[DD-RSH-CAM with spin-orbit coupling] walstromite (Ca2BaSi3O9): calculated lowest direct band-to-band transition energy minus band gap in DD-RSH-CAM = 0.00 eV
[r2SCAN+U, at the excited state's structure] GdBaCl5 (C2/c): energy gap from the Ce³⁺ 5d level up to the bottom of the conduction band = 0.65 eV
[r2SCAN+D4] WSeS (P-3m1): bulk modulus = 54 GPa
[r²SCAN] Ag2Mg2Li (Cmcm), (001) surface plane: surface energy γ = 0.88 J/m²
[HSE] InGa2AlO6 (Pna21): V/N = 10.7 Å^3/atom
[r²SCAN] MnFe64Si63 (Pm-3m): calculated density = 6.90 g/cm^3, decomposition energy (negative if stable) = 6 meV atom⁻¹, atomisation energy per atom = 4.93 eV atom⁻¹, D(EF) = 0.10 per eV per atom
[r²SCAN] AlZn2Zr2 (Fdd2): ⟨γ⟩_Wulff = 1.74 J/m², percentage area of the main crystallographic form in the equilibrium habit = 29 %, flatness of the Wulff construction = 1.032, crystal elongation from the Wulff construction = 1, Wulff shape sphericity Ψ = 0.97, formation energy of a 5 nm nanoparticle = -0.156 eV atom⁻¹
[r2SCAN+rVV10] Hg3AgCl8 (P-1): maximum magnetic moment on an individual atom = 0.37 μ_B, magnetization = 0.00 T, lowest energy among non-FM spin configurations, referenced to FM = -14 meV per magnetic atom
[HSE06+D3] GeS2 (R-3m), NM calculation: V/N = 19.0 Å^3/atom [measured: GeS2 (I-42d): volume 22.88 Å³/atom (diffraction)]
[r²SCAN] SnTi3O8 (Immm), (001) surface plane: surface energy γ = 0.71 J/m²
[HSE] ordered GaSe0.75S0.25 (P63mc): calculated electronic band gap = 1.98 eV
[r²SCAN] Ti9ScN9 (P-1), neutral N-site vacancy (VN), N-rich limit: energy of formation = 3.26 eV